Calculated properties

Task: estimate the GGA-PBEsol result for iron platinum (FePt) in R-3m, rhombohedral.
Answer: DOS within ~0.2 eV of EF 0.756 states/eV per atom, mean Fermi velocity ⟨vF⟩ 4.487 10⁵ m/s, spin polarisation near the Fermi level -48.81 %, maximum local spin moment 2.831 Bohr magnetons and ΔE relative to the CsCl-type structure -85.60 meV/atom
In the lab, FePt (CuAuI type, P4/mmm) shows an ordered moment of 2.8 μB (for Fe, 300 K, atomically ordered).

Q: What does SevenNet-0 (machine-learned potential) give for ordered Hf₀.₅Zr₀.₅O₂ in P-4m2, tetragonal?
A: The E_form is -3.43 eV per atom.

Q: What does r²SCAN give for an atomically thin sheet of ZrSnS₄ (in-plane strain: +1%, biaxial)?
A: The valence band maximum below the vacuum level is 6.94 eV.

Task: estimate the GGA-PBEsol result for ZrNbCN in R3m, rhombohedral (ε_biax = +1% in the (0001) plane).
Answer: (0001) out-of-plane strain -0.744 %

Q: What does MACE-MPA-0 (machine-learned potential) give for LaSO in Cmce, orthorhombic (ε_[100] = +0.75%, uniaxial) (remark: without LO-TO splitting)?
A: The highest optical phonon frequency at Γ is 468 cm⁻¹.
In experiments on unstrained LaSO (Cmce), the highest zone-centre phonon is 498 cm⁻¹ (powder, Raman).

Q: What does PET-MAD-S 1.6 (machine-learned potential) give for tin (Sn) in Cmmm, orthorhombic (remark: doubtful)?
A: The cell volume per atom is 28.6 Å^3/atom.
Experiment gives Sn (I41/amd) a volume of 27.05 Å³/atom (diffraction).

Q: What does GGA-PBEsol give for HfSiC₂ in R3m, rhombohedral (biaxially strained by +3% in the (0001) plane, cell otherwise fixed) (remark: doubtful)?
A: The harmonic mean of the directional hole effective masses is 2.449 m_0 and the E_strain is 26.98 meV/atom.

Task: estimate the GGA-PBE result for CaAl2Si2-type BaCd2As2 in P-3m1.
Answer: C33 76.06 GPa, C44 23.16 GPa, Hill-averaged Poisson ratio 0.252, isotropic aggregate VP 3.638 km s⁻¹, transverse wave speed cT in a polycrystalline solid 2.094 km s⁻¹ and Debye temperature from elastic constants 227.2 K

Q: What does PBE+U give for RbCuNiF₆ in C2/c, monoclinic?
A: The cell volume per atom is 15.1 Å^3/atom.

Q: What does rSCAN give for Sc₂In₂BN₅ in R3m, rhombohedral?
A: The calculated Eg^dir is 1.856 eV.

Q: What does MACE-MPA-0 (machine-learned potential) give for BaSrNb₂O₆ in P4/mmm, tetragonal?
A: The K0 is 163 GPa.

Q: What does PET-OMAD-S (machine-learned potential) give for ordered GaAs₀.₅Sb₀.₅ in P3m1, trigonal (ε_biax = +2% in the (0001) plane)?
A: The E_strain is 7.341 meV/atom and the average of the two in-plane principal stresses (tension taken as positive) is 2.272 GPa.

Q: What does TPSS give for CoVTe4 in Cmmm?
A: The calculated Eg is 0.00 eV.

Task: estimate the GGA-PBE result for Au5Ag6Sn3 in P3m1 (remark: doubtful: it includes the strain energy of another functional's geometry).
Answer: E_form 0.13 eV per atom

Task: estimate the rev-vdW-DF2 result for rock-salt lead(II) sulfide (ε_[001] = +1.6%, uniaxial).
Answer: electron effective mass m* 0.15 m_0
In experiments on unstrained PbS (Fm-3m), the electron mass is 0.1 m_e.

Q: What does GGA-PBE give for AgCuAl2 in R3m (+2% biaxial strain in the (11-20) plane) (remark: doubtful)?
A: The mean Fermi velocity ⟨vF⟩ is 8.102 10⁵ m/s.